Relaxed structures from a DFT study of interstitial As in Sc2O3 (Ia-3)

They can include metastable forms and reference structures, such as a clean host or a free molecule. Learned potentials proposed many of the starting structures, and made any amorphous part.

A periodic cell (AsO48Sc32, charge -1), relaxed in r2SCAN with forces of up to 0.28 eV/Å left:
81
Lattice="0 0 -9.8336 0 9.8336 0 9.8336 0 0" pbc="T T T"
Sc 4.905 4.934 -9.822
O 3.5 1.275 -8.9
O 6.319 3.628 -8.937
O 1.417 6.178 -8.936
O 8.378 8.485 -8.782
O 8.901 1.312 -8.649
O 0.984 3.498 -8.627
O 8.569 5.843 -8.582
O 3.948 8.414 -8.556
O 6.185 0.974 -8.476
O 3.64 3.943 -8.477
O 5.838 6.265 -8.487
O 1.249 8.846 -8.519
Sc 4.921 2.467 -7.738
Sc 9.822 7.354 -7.738
Sc 7.736 0.041 -7.473
Sc 7.093 4.9 -7.482
Sc 2.149 4.909 -7.449
Sc 2.766 9.802 -7.441
Sc 0.016 2.407 -7.177
Sc 4.893 7.389 -7.077
O 8.612 3.875 -6.461
O 1.317 0.954 -6.402
O 6.094 8.993 -6.447
O 3.685 5.828 -6.319
O 0.973 6.248 -6.261
O 8.949 8.529 -6.285
O 3.969 1.404 -6.248
O 5.884 3.585 -6.23
O 1.464 3.575 -5.984
O 8.451 1.292 -5.943
O 3.462 8.531 -5.894
O 6.468 6.274 -5.793
Sc 0.079 0.047 -5.018
Sc 2.477 2.104 -4.976
Sc 0.138 4.739 -4.989
Sc 7.326 8.269 -5.018
Sc 4.841 0.032 -4.94
Sc 7.386 2.762 -4.95
Sc 4.914 4.883 -4.88
Sc 2.41 7.001 -4.938
As 7.799 5.999 -4.439
O 6.284 1.248 -4.084
O 3.503 3.624 -4.021
O 1.358 8.531 -4.02
O 0.991 1.412 -3.696
O 3.952 6.291 -3.657
O 8.549 9.149 -3.738
O 3.597 0.919 -3.573
O 8.9 3.429 -3.639
O 1.225 5.806 -3.592
O 5.784 8.516 -3.618
O 6.119 3.803 -3.472
Sc 4.893 2.351 -2.81
Sc 9.695 7.525 -2.756
Sc 2.784 4.9 -2.489
Sc 2.115 9.8 -2.501
Sc 7.569 4.627 -2.293
Sc 7.096 9.687 -2.328
Sc 0.036 2.413 -2.139
Sc 4.898 7.366 -2.129
O 8.963 5.982 -1.565
O 8.514 1.068 -1.465
O 1.327 3.915 -1.448
O 6.189 5.807 -1.369
O 1.093 8.334 -1.372
O 8.444 8.396 -1.432
O 3.619 8.906 -1.429
O 5.856 1.328 -1.311
O 3.983 3.496 -1.315
O 1.374 1.2 -0.994
O 3.518 6.181 -0.976
O 8.497 3.544 -0.84
O 6.082 8.461 -0.83
Sc 7.501 7.083 -0.214
Sc 9.659 9.616 -0.216
Sc 2.456 2.74 -0.061
Sc 0.05 4.885 -0.084
Sc 7.375 2.071 -0.016
Sc 2.468 7.698 -0.026
Sc 4.868 9.826 -0.016

A periodic cell (AsO48Sc32, charge +3), relaxed in r2SCAN with forces of up to 0.16 eV/Å left:
81
Lattice="0 0 -9.8336 0 9.8336 0 9.8336 0 0" pbc="T T T"
Sc 7.315 6.956 -9.828
Sc 4.971 9.824 -9.829
O 3.625 1.323 -8.956
O 6.323 3.645 -8.909
O 1.383 6.312 -8.861
O 8.354 8.464 -8.852
As 1.068 1.067 -8.771
O 9.099 1.221 -8.666
O 1.173 9.097 -8.617
O 6.312 0.977 -8.457
O 0.885 3.622 -8.518
O 5.835 6.304 -8.534
O 3.943 8.462 -8.514
O 3.631 4.015 -8.447
O 8.547 5.841 -8.427
Sc 4.971 2.479 -7.733
Sc 9.774 7.328 -7.687
Sc 7.016 4.928 -7.361
Sc 2.105 4.969 -7.36
Sc 7.72 9.804 -7.327
Sc 2.959 9.832 -7.242
Sc 4.929 7.358 -7.012
Sc 9.832 2.597 -6.878
O 8.54 4.02 -6.276
O 3.628 5.864 -6.304
O 6.217 8.9 -6.315
O 1.321 0.883 -6.214
O 4.013 1.393 -6.21
O 5.865 3.536 -6.21
O 0.931 6.321 -6.194
O 8.909 8.457 -6.175
O 8.463 1.324 -5.896
O 6.312 6.215 -5.854
O 1.394 3.629 -5.824
O 3.563 8.54 -5.82
Sc 4.948 0.005 -4.902
Sc 9.825 0.011 -4.866
Sc 2.479 2.105 -4.868
Sc 7.359 2.826 -4.911
Sc 0.005 4.938 -4.891
Sc 4.922 4.922 -4.919
Sc 2.479 7.015 -4.912
Sc 7.374 7.713 -4.908
O 6.304 1.305 -4.006
O 3.538 3.629 -3.975
O 8.438 6.192 -3.988
O 1.414 8.545 -3.995
O 8.902 3.525 -3.623
O 3.986 6.31 -3.624
O 5.851 8.439 -3.648
O 3.646 0.932 -3.518
O 0.978 1.383 -3.527
O 6.216 3.986 -3.529
O 1.306 5.833 -3.536
O 8.552 8.882 -3.462
Sc 0.012 7.312 -2.883
Sc 4.93 2.478 -2.824
Sc 6.956 0.012 -2.527
Sc 2.826 4.928 -2.481
Sc 7.715 4.933 -2.465
Sc 2.152 9.776 -2.51
Sc 9.804 2.512 -2.12
Sc 4.933 7.375 -2.127
O 8.465 0.986 -1.487
O 1.325 3.941 -1.378
O 6.193 5.853 -1.402
O 0.987 8.352 -1.375
O 3.663 8.908 -1.384
O 5.844 1.412 -1.293
O 4.021 3.563 -1.3
O 8.885 6.377 -1.287
O 6.378 8.552 -0.957
O 8.456 3.664 -0.932
O 3.526 6.217 -0.939
O 1.223 1.172 -0.741
Sc 9.375 9.374 -0.464
Sc 7.331 2.152 -0.065
Sc 2.597 2.96 -0.007
Sc 4.94 4.948 -0.001
Sc 0.012 4.97 -0.015
Sc 2.513 7.719 -0.036

A periodic cell (AsO48Sc32, charge +4, atomic moments summing to 0.8 μB), relaxed in r2SCAN with forces of up to 0.27 eV/Å left:
81
Lattice="0 0 -9.8336 0 9.8336 0 9.8336 0 0" pbc="T T T"
Sc 2.483 2.775 -9.789
Sc 0.026 4.872 -9.796
Sc 7.374 7.022 -9.802
Sc 4.934 9.805 -9.817
O 6.254 3.539 -8.978
O 3.549 1.261 -8.874
O 1.432 6.202 -8.89
O 8.497 8.542 -8.91
O 5.841 6.243 -8.554
O 8.91 1.374 -8.53
O 4.016 8.408 -8.522
O 1.368 8.966 -8.497
O 6.229 0.89 -8.422
O 0.974 3.525 -8.439
O 3.643 3.957 -8.424
O 8.55 5.884 -8.227
Sc 0.158 7.525 -7.893
Sc 4.901 2.382 -7.726
Sc 6.858 4.749 -7.536
Sc 2.164 4.934 -7.408
Sc 2.846 9.828 -7.362
Sc 7.718 9.792 -7.38
Sc 9.819 2.371 -7.031
Sc 4.949 7.366 -7.033
O 1.304 0.931 -6.282
O 8.516 3.973 -6.307
O 3.693 5.83 -6.291
O 6.199 8.899 -6.256
O 3.975 1.377 -6.179
O 5.861 3.476 -6.212
O 0.935 6.297 -6.234
O 8.858 8.219 -6.201
Sc 8.696 6.046 -6.054
O 6.524 6.19 -5.894
O 8.461 1.214 -5.843
O 3.533 8.519 -5.843
O 1.353 3.63 -5.624
Sc 4.894 0.016 -4.897
Sc 7.345 2.742 -4.946
Sc 4.956 4.881 -4.882
Sc 2.538 7.02 -4.933
Sc 0.037 9.786 -4.891
Sc 2.517 2.022 -4.84
Sc 7.217 7.883 -4.76
As 0.316 4.593 -4.604
O 6.331 1.262 -3.969
O 3.595 3.591 -3.975
O 8.444 6.225 -3.981
O 1.384 8.427 -3.944
O 0.943 1.315 -3.603
O 9.132 3.556 -3.641
O 1.279 5.612 -3.567
O 3.976 6.271 -3.613
O 5.776 8.487 -3.551
O 3.639 0.917 -3.488
O 6.316 3.933 -3.536
O 8.54 8.88 -3.488
Sc 4.967 2.421 -2.788
Sc 9.806 7.397 -2.754
Sc 7.025 0.006 -2.393
Sc 2.884 4.827 -2.401
Sc 7.723 4.922 -2.38
Sc 2.129 9.779 -2.434
Sc 4.914 7.352 -2.072
Sc 0.078 2.39 -2.033
O 8.572 0.932 -1.387
O 6.221 5.83 -1.386
O 3.646 8.863 -1.371
O 5.877 1.358 -1.271
O 3.99 3.475 -1.281
O 1.315 3.965 -1.325
O 0.949 8.412 -1.275
O 8.911 6.281 -1.225
O 1.43 1.268 -0.927
O 8.47 3.603 -0.942
O 3.53 6.168 -0.945
O 6.331 8.51 -0.901
Sc 0.021 0.014 -0.026
Sc 7.39 2.06 -0.004
Sc 4.891 4.885 -0.026
Sc 2.525 7.716 -0.019

A periodic cell (AsO96Sc64, charge +4, atomic moments summing to 0.8 μB), relaxed in r2SCAN:
161
Lattice="-9.8336 -9.8336 0 -9.8336 0 -9.8336 0 -9.8336 -9.8336" pbc="T T T"
O -11.207 -11.137 -18.703
O -13.787 -13.377 -18.364
O -16.027 -15.689 -18.255
Sc -12.611 -14.777 -17.186
Sc -11.937 -9.873 -17.188
Sc -14.709 -12.312 -16.854
Sc -9.86 -7.438 -16.871
O -16.046 -13.826 -16.136
O -13.446 -10.797 -16.123
O -8.535 -8.843 -16.132
O -15.695 -18.264 -16.019
O -13.791 -16.164 -16.02
O -10.752 -11.24 -16.013
O -13.343 -13.487 -15.67
O -11.218 -8.536 -15.674
O -18.331 -16.013 -15.466
Sc -17.145 -12.631 -14.778
Sc -12.265 -16.886 -14.731
Sc -14.722 -14.775 -14.743
Sc -12.269 -11.972 -14.725
Sc -14.726 -9.858 -14.727
Sc -9.826 -9.861 -14.725
Sc -4.955 -9.793 -14.745
Sc -7.325 -7.8 -14.679
As -9.535 -5.215 -14.452
O -13.347 -18.391 -13.796
O -16.127 -16.07 -13.806
O -11.203 -13.487 -13.769
O -8.425 -11.139 -13.801
O -13.338 -8.556 -13.813
O -15.74 -13.369 -13.452
O -10.549 -6.252 -13.488
O -10.754 -16.169 -13.43
O -18.404 -14.035 -13.414
O -13.8 -11.246 -13.445
O -8.89 -8.457 -13.431
O -13.445 -15.701 -13.342
O -8.513 -13.83 -13.33
O -11.102 -10.792 -13.336
O -6.202 -8.904 -13.331
Sc -14.714 -17.221 -12.632
Sc -9.814 -12.318 -12.615
Sc -11.929 -14.77 -12.267
Sc -12.624 -9.858 -12.282
Sc -7.715 -9.87 -12.28
Sc -16.784 -14.822 -12.241
Sc -2.823 -9.8 -12.226
Sc -11.953 -4.889 -12.229
Sc -9.816 -17.232 -11.923
Sc -14.749 -12.296 -11.939
Sc -4.911 -12.31 -11.897
Sc -9.762 -7.425 -11.868
O -11.108 -18.743 -11.201
O -8.536 -15.697 -11.172
O -13.46 -13.815 -11.222
O -16.031 -10.792 -11.207
O -6.183 -10.78 -11.218
O -11.102 -8.888 -11.237
O -8.513 -5.862 -11.21
O -18.728 -11.245 -11.111
O -8.877 -11.236 -11.11
O -13.79 -8.461 -11.116
O -3.969 -8.45 -11.101
O -5.846 -6.336 -11.119
O -10.756 -3.531 -11.13
O -10.763 -13.373 -11.041
O -16.153 -13.481 -10.778
O -6.283 -13.475 -10.757
O -13.346 -11.139 -10.753
O -8.413 -8.549 -10.764
O -11.214 -6.214 -10.824
O -11.203 -16.055 -10.719
O -3.505 -11.138 -10.747
Sc -7.308 -11.927 -9.867
Sc -9.828 -9.794 -9.874
Sc -4.957 -4.922 -9.873
Sc -7.349 -16.88 -9.815
Sc -9.821 -14.785 -9.819
Sc -12.308 -12.639 -9.829
Sc -17.198 -11.959 -9.809
Sc -4.894 -9.856 -9.811
Sc -14.748 -9.836 -9.831
Sc -2.439 -7.77 -9.83
Sc -12.288 -7.727 -9.834
Sc -7.363 -7.035 -9.798
Sc -14.725 -4.94 -9.81
Sc -9.808 -4.924 -9.806
Sc -12.271 -2.813 -9.793
Sc -9.81 -0.024 -9.809
O -3.587 -6.273 -8.98
O -8.413 -13.442 -8.909
O -11.183 -11.108 -8.925
O -16.124 -8.552 -8.874
O -6.3 -8.567 -8.887
O -13.337 -6.223 -8.883
O -8.42 -3.648 -8.875
O -13.842 -13.401 -8.559
O -15.67 -11.237 -8.528
O -5.829 -11.243 -8.529
O -8.477 -10.687 -8.504
O -0.92 -8.455 -8.523
O -10.77 -8.445 -8.544
O -8.884 -6.326 -8.529
O -8.867 -16.126 -8.448
O -13.446 -8.915 -8.43
O -3.612 -8.921 -8.423
O -6.193 -5.871 -8.431
O -11.097 -3.997 -8.427
O -8.527 -0.952 -8.421
O -11.133 -13.769 -8.239
Sc -9.693 -12.124 -7.919
Sc -14.725 -7.386 -7.708
Sc -4.95 -7.441 -7.741
Sc -9.807 -2.481 -7.694
Sc -3.001 -5.057 -7.543
Sc -7.691 -14.707 -7.432
Sc -16.856 -9.834 -7.371
Sc -11.945 -9.837 -7.392
Sc -6.98 -9.837 -7.356
Sc -7.698 -4.936 -7.349
Sc -9.813 -7.399 -7.013
Sc -4.912 -2.441 -7.028
O -8.923 -13.339 -6.259
O -13.475 -10.742 -6.266
O -8.527 -8.948 -6.288
O -11.095 -5.896 -6.286
O -1.342 -5.825 -6.329
O -6.125 -3.986 -6.293
O -10.813 -11.428 -6.217
O -5.839 -8.465 -6.191
O -3.992 -6.336 -6.226
O -8.853 -3.548 -6.179
Sc -10.986 -13.597 -6.069
O -3.322 -3.617 -5.898
O -6.305 -1.29 -5.852
O -6.295 -11.144 -5.837
O -11.21 -8.625 -5.847
O -8.414 -6.237 -5.838
Sc -2.515 -7.058 -4.961
Sc -9.799 -9.848 -4.906
Sc -7.352 -7.745 -4.9
Sc -9.807 -4.943 -4.89
Sc -4.902 -4.929 -4.883
Sc -7.35 -2.821 -4.897
Sc -12.459 -11.749 -4.777
O -8.458 -11.22 -3.95
O -6.255 -6.213 -3.971
O -1.412 -3.573 -4.007
O -8.888 -8.495 -3.622
O -5.801 -3.546 -3.612
O -4.064 -1.33 -3.561
O -11.142 -10.757 -3.498
O -6.188 -8.909 -3.503
O -3.53 -5.884 -3.542
Sc -9.877 -12.235 -2.775
Sc -4.897 -7.401 -2.788
Sc -7.703 -9.853 -2.433
Sc -7.004 -4.934 -2.435
O -3.605 -3.997 -1.379
O -5.839 -6.331 -1.271
O -8.418 -8.562 -0.924

A periodic cell (AsO48Sc32, charge +4, atomic moments summing to 0.9 μB), relaxed in r2SCAN with forces of up to 0.16 eV/Å left:
81
Lattice="0 0 -9.8336 0 9.8336 0 9.8336 0 0" pbc="T T T"
Sc 7.335 2.084 -9.812
Sc 2.478 2.79 -9.814
Sc 4.956 4.916 -9.808
Sc 9.796 4.913 -9.801
Sc 7.367 7.038 -9.827
Sc 9.824 9.798 -9.797
O 3.52 1.29 -8.915
O 6.301 3.612 -8.908
O 1.402 6.192 -8.941
O 8.429 8.544 -8.892
O 5.86 6.312 -8.555
O 3.98 8.437 -8.551
O 8.889 1.388 -8.54
O 0.971 3.537 -8.481
O 3.632 3.978 -8.451
O 1.294 8.895 -8.451
O 6.201 0.927 -8.448
O 8.552 5.843 -8.404
Sc 4.92 2.442 -7.755
Sc 0.001 7.42 -7.796
Sc 2.15 4.978 -7.455
Sc 6.956 4.905 -7.434
Sc 2.821 9.803 -7.419
Sc 7.702 9.816 -7.386
Sc 9.788 2.404 -7.05
Sc 4.924 7.374 -7.049
O 8.461 3.931 -6.381
O 1.314 0.959 -6.315
O 4.037 1.33 -6.251
O 3.647 5.84 -6.305
O 0.977 6.372 -6.29
O 6.197 8.879 -6.324
O 5.812 3.505 -6.202
O 8.897 8.393 -6.199
O 8.447 1.259 -5.851
O 6.347 6.188 -5.855
O 3.519 8.53 -5.864
O 1.23 3.682 -5.604
Sc 9.419 5.322 -5.333
Sc 2.613 1.927 -5.004
Sc 7.297 2.756 -4.989
Sc 2.506 7.039 -4.963
Sc 9.827 9.789 -4.955
Sc 4.95 4.945 -4.926
Sc 7.318 7.783 -4.916
Sc 4.944 9.788 -4.929
O 6.302 1.274 -3.989
O 3.448 3.62 -3.996
O 8.371 6.279 -3.941
O 1.373 8.471 -3.947
As 1.115 3.792 -3.806
O 9.151 3.677 -3.693
O 1.228 5.591 -3.69
O 3.627 0.907 -3.557
O 0.923 1.458 -3.631
O 3.949 6.304 -3.602
O 5.843 8.442 -3.624
O 6.27 3.938 -3.547
O 8.55 8.928 -3.516
Sc 4.941 2.427 -2.802
Sc 9.764 7.443 -2.767
Sc 6.997 9.821 -2.452
Sc 7.705 4.951 -2.413
Sc 2.116 9.804 -2.438
Sc 2.978 4.992 -2.303
Sc 4.94 7.408 -2.096
Sc 9.748 2.295 -1.938
O 1.288 3.983 -1.467
O 6.212 5.852 -1.399
O 3.618 8.903 -1.4
O 8.502 0.868 -1.341
O 5.838 1.388 -1.299
O 4.001 3.546 -1.293
O 8.902 6.295 -1.27
O 0.93 8.44 -1.286
O 8.436 3.591 -0.969
O 1.36 1.281 -0.917
O 3.579 6.239 -0.88
O 6.305 8.54 -0.938
Sc 2.467 7.745 0.001
Sc 4.917 9.824 -0.002

A periodic cell (AsO96Sc64, charge +4, atomic moments summing to 0.9 μB), relaxed in r2SCAN:
161
Lattice="-9.8336 -9.8336 0 -9.8336 0 -9.8336 0 -9.8336 -9.8336" pbc="T T T"
O -11.229 -11.122 -18.72
O -13.805 -13.356 -18.379
O -16.031 -15.676 -18.275
Sc -12.635 -14.758 -17.206
Sc -11.96 -9.855 -17.219
Sc -14.729 -12.282 -16.876
Sc -9.883 -7.426 -16.888
O -15.629 -18.309 -16.071
O -16.037 -13.815 -16.145
O -13.462 -10.781 -16.145
O -8.523 -8.852 -16.149
O -13.825 -16.14 -16.038
O -10.766 -11.224 -16.032
O -13.36 -13.468 -15.683
O -11.227 -8.548 -15.686
O -18.451 -15.967 -15.442
Sc -12.284 -16.867 -14.754
Sc -14.72 -14.734 -14.777
Sc -17.159 -12.614 -14.8
Sc -9.861 -9.865 -14.767
Sc -7.231 -7.908 -14.827
Sc -12.289 -11.95 -14.744
O -13.363 -18.379 -13.81
O -16.236 -16.047 -13.839
O -11.228 -13.463 -13.8
O -8.439 -11.08 -13.807
O -13.358 -8.554 -13.825
As -8.735 -6.015 -13.653
O -10.784 -16.15 -13.46
O -18.452 -14.06 -13.534
O -13.816 -11.237 -13.465
O -8.924 -8.35 -13.455
O -10.525 -6.133 -13.535
O -13.505 -15.695 -13.356
O -8.543 -13.801 -13.351
O -15.734 -13.352 -13.439
O -11.12 -10.76 -13.36
O -6.213 -8.914 -13.383
Sc -14.722 -17.235 -12.638
Sc -9.837 -12.301 -12.634
Sc -11.947 -14.755 -12.29
Sc -12.666 -9.857 -12.301
Sc -7.72 -9.863 -12.267
Sc -2.816 -9.815 -12.273
Sc -11.971 -4.867 -12.242
Sc -16.679 -14.673 -12.147
Sc -9.833 -17.215 -11.946
Sc -14.726 -12.255 -11.928
Sc -4.923 -12.288 -11.941
Sc -9.91 -7.519 -11.761
O -8.537 -5.827 -11.316
O -11.128 -18.726 -11.214
O -8.548 -15.695 -11.196
O -13.466 -13.812 -11.23
O -16.044 -10.771 -11.221
O -6.206 -10.757 -11.235
O -11.154 -8.954 -11.193
O -10.771 -13.364 -11.101
O -18.741 -11.226 -11.114
O -8.892 -11.222 -11.122
O -13.812 -8.448 -11.129
O -3.992 -8.432 -11.124
O -5.837 -6.285 -11.13
O -10.769 -3.523 -11.119
O -11.227 -16.041 -10.761
O -6.297 -13.455 -10.774
O -13.359 -11.125 -10.77
O -3.525 -11.119 -10.772
O -8.465 -8.538 -10.756
O -11.232 -6.228 -10.816
O -16.109 -13.429 -10.713
Sc -7.356 -11.935 -9.852
Sc -7.37 -16.863 -9.836
Sc -9.848 -14.765 -9.832
Sc -14.719 -14.746 -9.805
Sc -12.295 -12.639 -9.843
Sc -17.218 -11.918 -9.811
Sc -9.838 -9.863 -9.803
Sc -14.756 -9.829 -9.839
Sc -4.908 -9.842 -9.825
Sc -0.003 -9.829 -9.832
Sc -12.33 -7.74 -9.81
Sc -2.462 -7.727 -9.841
Sc -7.35 -7.03 -9.806
Sc -9.851 -4.89 -9.803
Sc -12.302 -2.791 -9.811
O -8.428 -13.458 -8.926
O -11.236 -11.114 -8.902
O -16.138 -8.54 -8.896
O -6.319 -8.544 -8.91
O -13.349 -6.204 -8.899
O -3.541 -6.215 -8.91
O -8.445 -3.631 -8.908
O -13.82 -13.349 -8.554
O -8.891 -6.313 -8.588
O -15.688 -11.225 -8.542
O -5.855 -11.225 -8.548
O -8.536 -10.759 -8.458
O -10.774 -8.437 -8.55
O -0.943 -8.439 -8.541
O -8.864 -16.12 -8.439
O -11.119 -13.807 -8.389
O -13.46 -8.898 -8.443
O -3.633 -8.897 -8.442
O -6.205 -5.857 -8.446
O -11.117 -3.984 -8.443
O -8.548 -0.936 -8.432
Sc -9.834 -12.23 -7.803
Sc -14.728 -7.367 -7.75
Sc -4.936 -7.395 -7.733
Sc -9.828 -2.462 -7.717
Sc -7.685 -14.674 -7.467
Sc -16.845 -9.858 -7.413
Sc -11.946 -9.823 -7.379
Sc -7.024 -9.828 -7.379
Sc -7.718 -4.914 -7.367
Sc -2.887 -4.917 -7.438
Sc -9.829 -7.377 -7.03
Sc -4.927 -2.456 -7.029
O -1.372 -5.891 -6.384
O -8.86 -13.285 -6.289
O -13.47 -10.765 -6.319
O -8.543 -8.907 -6.311
O -11.121 -5.866 -6.312
O -6.185 -3.978 -6.303
O -10.777 -11.278 -6.201
O -5.857 -8.453 -6.211
O -4.009 -6.323 -6.211
O -8.884 -3.523 -6.204
O -6.312 -11.127 -5.859
O -11.22 -8.566 -5.856
O -8.434 -6.208 -5.867
O -3.472 -3.633 -5.861
O -6.313 -1.285 -5.856
Sc -10.277 -14.309 -5.359
Sc -2.55 -7.066 -4.994
Sc -12.354 -11.864 -4.918
Sc -14.721 -9.865 -4.922
Sc -9.82 -9.836 -4.932
Sc -4.922 -9.835 -4.919
Sc -7.369 -7.722 -4.917
Sc -9.831 -4.92 -4.915
Sc -4.915 -4.902 -4.904
Sc -7.374 -2.804 -4.912
O -6.28 -6.202 -3.973
O -8.466 -11.229 -3.948
O -1.468 -3.545 -3.943
O -8.89 -8.471 -3.633
O -5.844 -3.524 -3.626
O -3.993 -1.377 -3.62
O -11.127 -10.741 -3.511
O -6.202 -8.899 -3.522
O -3.522 -5.887 -3.549
Sc -9.911 -12.201 -2.768
Sc -4.918 -7.382 -2.805
Sc -7.721 -9.833 -2.453
Sc -7.028 -4.917 -2.452
O -3.624 -3.975 -1.394
O -5.85 -6.312 -1.285
O -8.438 -8.55 -0.935
Sc -4.916 -4.915 -0.005

A periodic cell (AsO48Sc32, charge +4, net moment 1 μB), relaxed in HSE06 with forces of up to 0.21 eV/Å left:
81
Lattice="0 0 -9.8336 0 9.8336 0 9.8336 0 0" pbc="T T T"
Sc 2.488 2.776 -9.784
Sc 0.026 4.873 -9.806
Sc 7.369 7.025 -9.801
Sc 4.938 9.803 -9.815
O 6.255 3.542 -8.966
O 3.553 1.26 -8.871
O 1.421 6.21 -8.903
O 8.502 8.54 -8.908
O 5.843 6.24 -8.551
O 8.906 1.371 -8.524
O 4.014 8.414 -8.52
O 1.365 8.954 -8.497
O 6.232 0.894 -8.426
O 0.971 3.534 -8.432
O 3.638 3.959 -8.428
O 8.547 5.878 -8.223
Sc 0.152 7.519 -7.903
Sc 4.896 2.379 -7.731
Sc 6.848 4.755 -7.532
Sc 2.159 4.951 -7.426
Sc 2.845 9.825 -7.363
Sc 7.715 9.789 -7.384
Sc 9.812 2.369 -7.031
Sc 4.95 7.373 -7.036
O 1.304 0.939 -6.277
O 8.507 3.978 -6.303
O 3.688 5.838 -6.294
O 6.201 8.897 -6.251
O 3.973 1.365 -6.181
O 5.849 3.487 -6.221
O 0.93 6.292 -6.243
O 8.863 8.213 -6.205
Sc 8.703 6.038 -6.048
O 6.529 6.193 -5.889
O 8.458 1.219 -5.848
O 3.536 8.514 -5.846
O 1.349 3.623 -5.603
Sc 7.326 2.748 -4.963
Sc 4.895 0.011 -4.896
Sc 4.946 4.88 -4.885
Sc 2.539 7.019 -4.939
Sc 0.035 9.794 -4.891
Sc 2.526 2.007 -4.833
Sc 7.221 7.892 -4.766
As 0.327 4.582 -4.593
O 6.324 1.27 -3.97
O 3.603 3.582 -3.968
O 8.448 6.234 -3.987
O 1.374 8.421 -3.947
O 0.95 1.305 -3.593
O 9.151 3.559 -3.634
O 1.285 5.591 -3.57
O 3.969 6.265 -3.613
O 5.786 8.487 -3.553
O 3.64 0.912 -3.492
O 6.32 3.936 -3.545
O 8.53 8.892 -3.497
Sc 4.969 2.419 -2.787
Sc 9.79 7.415 -2.76
Sc 7.02 0.012 -2.39
Sc 2.9 4.821 -2.392
Sc 7.721 4.929 -2.38
Sc 2.132 9.773 -2.431
Sc 4.915 7.352 -2.073
Sc 0.085 2.382 -2.018
O 8.571 0.933 -1.377
O 6.227 5.835 -1.382
O 3.647 8.86 -1.366
O 5.88 1.356 -1.271
O 3.996 3.481 -1.278
O 1.325 3.958 -1.315
O 0.949 8.417 -1.281
O 8.904 6.282 -1.23
O 8.475 3.602 -0.951
O 1.427 1.267 -0.923
O 3.542 6.169 -0.944
O 6.327 8.508 -0.905
Sc 0.022 0.012 -0.022
Sc 7.389 2.061 -0.002
Sc 4.897 4.886 -0.023
Sc 2.529 7.72 -0.023

A periodic cell (AsO48Sc32, charge +4, net moment 1 μB), relaxed in DD-RSH-CAM with forces of up to 0.14 eV/Å left:
81
Lattice="0 0 -9.8336 0 9.8336 0 9.8336 0 0" pbc="T T T"
Sc 2.49 2.777 -9.786
Sc 0.03 4.872 -9.805
Sc 7.365 7.031 -9.802
Sc 4.935 9.806 -9.817
O 6.253 3.542 -8.962
O 3.555 1.266 -8.87
O 1.417 6.214 -8.907
O 8.502 8.54 -8.906
O 5.846 6.239 -8.551
O 8.9 1.367 -8.522
O 4.01 8.422 -8.518
O 1.365 8.95 -8.499
O 6.234 0.897 -8.433
O 0.975 3.544 -8.421
O 3.633 3.958 -8.439
O 8.55 5.885 -8.218
Sc 0.144 7.516 -7.899
Sc 4.895 2.382 -7.735
Sc 6.852 4.763 -7.528
Sc 2.165 4.962 -7.436
Sc 2.844 9.828 -7.368
Sc 7.709 9.79 -7.387
Sc 9.808 2.368 -7.034
Sc 4.949 7.376 -7.042
O 1.305 0.942 -6.272
O 8.496 3.967 -6.3
O 3.689 5.842 -6.289
O 0.94 6.288 -6.255
O 6.2 8.895 -6.25
O 3.973 1.359 -6.187
O 5.845 3.49 -6.225
O 8.856 8.207 -6.202
Sc 8.718 6.022 -6.033
O 8.463 1.219 -5.853
O 6.534 6.191 -5.895
O 3.54 8.511 -5.852
O 1.339 3.609 -5.586
Sc 7.316 2.743 -4.974
Sc 4.893 0.008 -4.897
Sc 4.947 4.878 -4.884
Sc 2.539 7.023 -4.943
Sc 0.035 9.794 -4.888
Sc 2.53 2.001 -4.835
Sc 7.224 7.889 -4.774
As 0.347 4.561 -4.573
O 6.312 1.274 -3.969
O 3.61 3.578 -3.965
O 8.451 6.245 -3.978
O 1.363 8.41 -3.943
O 0.953 1.298 -3.589
O 9.168 3.57 -3.62
O 6.332 3.932 -3.555
O 1.299 5.575 -3.581
O 3.966 6.261 -3.613
O 5.79 8.488 -3.554
O 3.636 0.91 -3.498
O 8.527 8.896 -3.501
Sc 4.966 2.417 -2.788
Sc 9.778 7.425 -2.754
Sc 7.017 0.012 -2.392
Sc 2.906 4.824 -2.389
Sc 7.718 4.933 -2.38
Sc 2.13 9.774 -2.429
Sc 4.913 7.357 -2.074
Sc 0.083 2.377 -2.012
O 8.565 0.934 -1.37
O 6.23 5.842 -1.379
O 3.641 8.859 -1.363
O 5.882 1.352 -1.278
O 3.997 3.487 -1.282
O 1.33 3.954 -1.309
O 0.949 8.428 -1.285
O 8.899 6.278 -1.229
O 8.48 3.602 -0.953
O 1.421 1.271 -0.922
O 3.549 6.175 -0.945
O 6.319 8.507 -0.908
Sc 0.022 0.015 -0.019
Sc 7.384 2.063 -0.006
Sc 4.9 4.886 -0.025
Sc 2.526 7.723 -0.023
